DFT results

SiGe5 in P21, no. 4
functional: GFN1-xTB (tight binding)
incompressibility: 59 GPa

HfPtS4 in P2/m, no. 10, +2.4% (100) biaxial strain, out-of-plane dimension fixed
functional: PBE+D3(BJ)
average nearest-neighbour interatomic distance: 2.454 Å
shortest center-to-vertex distance in the Pt coordination polyhedron: 2.430 Å
distance from Pt to its farthest first-shell neighbor: 2.443 Å

Nb5Fe4Si4 in I4/m, no. 87
functional: DFT (PBE)
formation energy from the elements: -0.58 eV atom⁻¹

HfSSe in P3m1, no. 156, P3m1 ordered phase, 25% dissimilar pairs
functional: r2SCAN meta-GGA
remark: doubtful: it includes the strain energy of another functional's geometry
formation energy from the elements: -1.69 eV atom⁻¹

CsCl-type CoTi
functional: DFT (PBEsol)
C12: 152.7 GPa
C44: 64.82 GPa
largest local spin magnetic moment μ_spin: 0.706 Bohr magnetons
Poisson's ratio (Voigt–Reuss–Hill average): 0.364
polycrystalline longitudinal elastic wave velocity vl: 5.990 km/s
aggregate shear-wave velocity VS: 2.767 km/s
measured: C12 129 GPa (rectangular parallelepiped resonance), C44 68 GPa (rectangular parallelepiped resonance)

ScPt3 in Pm-3m, no. 221, constrained to the ScGa3 lattice
functional: DFT (PBE)
average nearest-neighbour interatomic distance: 2.914 Å
mean distance d_avg of the 12 nearest atoms from the Pt site: 2.914 Å

CdZn4Te5 in I-4m2, no. 119, (001) in-plane biaxial strain of +1.5%
functional: DFT-LDA
mean atomic volume: 29.2 Å3/atom

HfZrN2 in P4/mmm, no. 123
functional: PET-MAD-S 1.6 (machine-learned potential)
incompressibility: 218 GPa

cinnabar mercury telluride, -2.25% strain along the [1-100] axis, no transverse cell relaxation
functional: DFT (PBEsol)
theoretical Eg (direct): 0.566 eV
measured: unstrained HgTe (zincblende, F-43m): band gap 0.0 eV (298 K, zero-gap, direct)

WMo3S8 in Pmm2, no. 25, (010) in-plane biaxial strain of +1%
functional: DFT-LDA
electron effective mass m*: 0.62 m0

Ta2NbP3 in P-62m, no. 189
functional: DFT (PBEsol)
average DOS within approximately ±0.2 eV of the Fermi level: 0.359 states/eV per atom

Na4NiO3 in Cc
functional: r2SCAN meta-GGA
largest local spin magnetic moment μ_spin: 1.500 Bohr magnetons

CaCu2P2 in I4/mmm, no. 139
functional: DFT (PBEsol)
average DOS within approximately ±0.2 eV of the Fermi level: 0.320 states/eV per atom
ħω_p (directional average): 3.334 eV
intraband plasma energy for polarisation parallel to the basal plane: 3.212 eV
ħω_p,c: 3.566 eV
mean ρ0 × λ over crystal directions: 22.10 10⁻¹⁶ Ω m²
basal-plane resistivity scaling figure of merit (ρ0λ): 26.23 10⁻¹⁶ Ω m²

Y2ScInN4 in P2/m, no. 10, (001) in-plane biaxial strain of -1.6%
functional: DFT (PBE)
electron effective mass m*: 0.27 m0

SrAl2Te4 in I422, no. 97
functional: DFT (PBEsol)
lowest Γ-point phonon frequency excluding acoustic modes (imaginary reported as negative): 36.10 cm^-1

TlSbO3 in R-3, no. 148, constrained to the KSbO3 lattice
functional: r²SCAN+rVV10
electron effective mass m*: 0.94 m0